DFT results

| Compound | Symmetry | Case | Functional | Remark | Result | experiment |
|---|---|---|---|---|---|---|
| orthorhombic scandium tantalum niobium oxide (Sc₂TaNbO₈) | Immm, No. 71 | - | SevenNet-0 (machine-learned potential) | - | mean atomic volume 12 Å^3/atom | - |
| monoclinic Hf₂V₂CN₃ | C2/m, No. 12 | (010) slab, film 7.7 angstroms in thickness | LDA | doubtful: it includes the strain energy of another functional's geometry | surface energy γ 3.2 J m⁻² | - |
| orthorhombic Zn₅S₂Se₂Te | Imm2, No. 44 | (100) slab, film 4.0 angstroms in thickness | HSE03 | - | valence band maximum below the vacuum level 5.6 eV | - |
| diaspore (HAlO2) | Pnma | (110) surface, 4.1 Å film | PBEsol | doubtful: it includes the strain energy of another functional's geometry | surface energy γ 1.3 J m⁻² | HAlO2 (boehmite, Cmcm): mean surface energy = 0.5 J/m² |
| trigonal Ti₃Co₃Ge₂Si | P3, No. 143 | V_Ge⁰ (next to 6 Co and 3 Ti), vs. pure elements, 27 atoms/cell | rev-vdW-DF2 | doubtful: it includes the strain energy of another functional's geometry | defect formation energy 2.0 eV | - |
| In4GaTe5 | C2/m | - | r2SCAN | - | calculated energy band gap 0.0 eV | - |
| hexagonal Au₂InGa₂ intermetallic | P6₃/mmc, No. 194 | (0001) slab, film 19.7 angstroms in thickness | PET-OMAD-S (machine-learned potential) | - | surface energy γ 0.7 J m⁻² | - |
| eta2-AlCu | C2/m, No. 12 | (100) slab, film 10.9 angstroms in thickness | r2SCAN | doubtful: it includes the strain energy of another functional's geometry | surface energy γ 1.7 J m⁻² | - |
| cubic C | Fd3̄m, No. 227 | (111) slab, d_slab = 6.2 Å, hydrogen termination | HSE03 | - | calculated energy band gap 3.5 eV | bulk C (diamond, Fd-3m): band gap = 5.5 eV (300 K) |
| hcp Al | P63/mmc | (11-20) surface, 4.3 Å film | PBEsol | - | density of states within about 0.2 eV of the Fermi energy 0.441 states/eV per atom | - |
| tetragonal CuZr₂ | - | (110) slab, film 4.5 angstroms in thickness | LDA | - | work function φ 4.2 eV | - |
| In2AlAs3 | Imm2 | - | WC | doubtful: it includes the strain energy of another functional's geometry | E_form -0.3 eV/atom | - |
| trigonal SnSi₄C₅ | P3m1, No. 156 | V_Si⁰ (site 3 of 4), periodic cell with 30 atoms | HSEsol | doubtful: the moment doesn't fit the electron count, so bands are partly filled on this k-mesh | calculated widest gap in the density of states around EF 0.442 eV; calculated E_gap (HOMO-LUMO) 0.000 eV; total spin moment ms of the cell 0.667 Bohr magnetons; largest single-site spin moment (m_max) 0.084 Bohr magnetons | - |
| gallium selenide (GaSe) | - | nanosheet | PBEsol | - | valence band maximum below the vacuum level 5.9 eV | - |
| Bi2SSeTe | R3m | sheet, 2 layers | PBE+D3(BJ) | doubtful | electron affinity (EA) 5.3 eV | - |
| HfTiTa2Si8 | Pm | neutral Si vacancy (site 5 of 8), 24-atom cell, from the pure elements | PBE | - | defect formation energy -0.3 eV | - |
| monoclinic Ru₂GeSi | P2₁, No. 4 | (001) slab, film 9.7 angstroms in thickness | PBE | - | surface energy γ 2.1 J m⁻² | - |
| molybdenum rhenium sulfide (MoReS₄) | - | nanosheet | PBEsol | - | length of lattice vector a 3.079 angstrom; b-axis lattice constant 5.456 angstrom; ⟨dNN⟩ 2.379 angstrom; thickness excluding van der Waals radii 3.301 angstrom; average bond length from Re to its 6 closest atoms 2.384 angstrom | - |
| rhombohedral lithium niobium sulfide (LiNbS₃) | R3c, No. 161 | - | PET-MAD-S 1.6 (machine-learned potential) | - | mean atomic volume 19 Å^3/atom | - |
| MnP-type NiSi | Pnma, No. 62 | (001) slab, film 11.2 angstroms in thickness | vdW-DF-C09 | doubtful: it includes the strain energy of another functional's geometry | surface energy γ 2.4 J m⁻² | - |
| rhombohedral indium gallium oxide (InGaO₃) | R32, No. 155 | - | MACE-MPA-0 (machine-learned potential) | - | mean atomic volume 12 Å^3/atom | InGaO3 (P63/mmc): volume = 11.42 Å³/atom (diffraction) |
| Re3Co | P63/mmc | (10-10) surface, 13.8 Å film | PBE | - | work function φ 4.7 eV | - |
| rhombohedral Al₅N₂P₂As | R3m, No. 160 | (112̄0) slab, film 5.4 angstroms in thickness | RPBE | - | electron affinity (EA) 4.4 eV | - |
| rhombohedral NaBiAsBr | R3m, No. 160 | V_Br⁰, periodic cell with 28 atoms | PBE+D3(BJ) | - | calculated widest gap in the density of states around EF 0.462 eV; calculated E_gap (HOMO-LUMO) 0.000 eV | - |